DFT-r2SCAN run on α-PbF₂ in Pnma, (010) facet, 5.8 Å slab finished: EA = 1.50 eV
PBE+D3(BJ) run on Al₃Si in P6₃/mmc finished: ΔHf = 0.10 eV per atom
DFT-PBEsol run on PtCu₃ in Pm-3m, (111) facet, 4.3 Å slab (remark: doubtful: it includes the strain energy of another functional's geometry) finished: surface energy = 1.77 J/m²
DFT-PBEsol run on MgAg₂La, (110) thin film, ~10 Å thick, indexed on the ordered crystal's axes, outermost La replaced by Y finished: density of states N(E) averaged over approximately EF ± 0.2 eV = 0.760 states/eV per atom
DFT-PBEsol run on ordered In₀.₅Sc₀.₅N in Cm, (010) facet, 8.9 Å slab finished: surface energy = 1.54 J/m²
DFT-PBE run on ordered Mg₀.₇₅Zn₀.₂₅O in Pmm2, neutral oxygen vacancy (V_O) (site 1 of 4), +0.75% biaxial strain in the (010) plane (hexagonal {0001}), 32-atom supercell finished: theoretical largest eigenvalue gap in the neighborhood of the Fermi level = 1.798 eV, theoretical occupied-unoccupied gap = 1.798 eV
DFT-PBE run on BiSbS₃, 2D sheet (remark: doubtful) finished: EA = 4.56 eV
DFT-r2SCAN run on Pt2Mo-type VNi₂ in Immm, (100) facet, 7.5 Å slab finished: electron work function = 4.41 eV
PBE+D3(BJ) run on SrSbSe₃ in R-3, 2D sheet, 1-layer-thick film finished: VBM depth below vacuum = 6.01 eV
r²SCAN+D4 run on ordered Cd₀.₅Hg₀.₅Se₀.₂₅Te₀.₇₅ in R3m, aluminum substitutional on mercury (Al_Hg) (next to 4 Te), substituted fraction x = 1/8 (remark: doubtful: it includes the strain energy of another functional's geometry) finished: substitutional energy = -0.39 eV
DFT-PBE run on WGeSi in C2/m finished: ΔHf = -0.12 eV per atom
PBE+D3(BJ) run on 1T-NbSe₂, 2D sheet, 2-layer-thick film finished: mean nearest-neighbor separation = 2.597 angstrom, distance between the outermost atomic planes = 9.521 angstrom, mean interlayer spacing ⟨d⟩ = 6.132 angstrom
PBE0 run on In6AlGaTe8 in Amm2 finished: theoretical electronic band gap = 1.29 eV
DFT-HSE06 run on ordered W₀.₅Mo₀.₅S₂ in C2/m, 2D sheet, 2-layer-thick film finished: theoretical minimum direct energy gap = 2.255 eV [experimental value: bulk W0.5Mo0.5S2 (alloy, P63/mmc): smallest direct gap = 1.85 eV (photoluminescence)]
revTPSS run on AlSb in F-43m, P substituting for Sb, 1 in 16 (remark: doubtful: it includes the strain energy of another functional's geometry) finished: substitutional energy = -0.67 eV
DFT-PBE run on Ti₂CN in R-3m, (10-10) facet, 3.5 Å slab finished: density of states N(E) averaged over approximately EF ± 0.2 eV = 0.370 states/eV per atom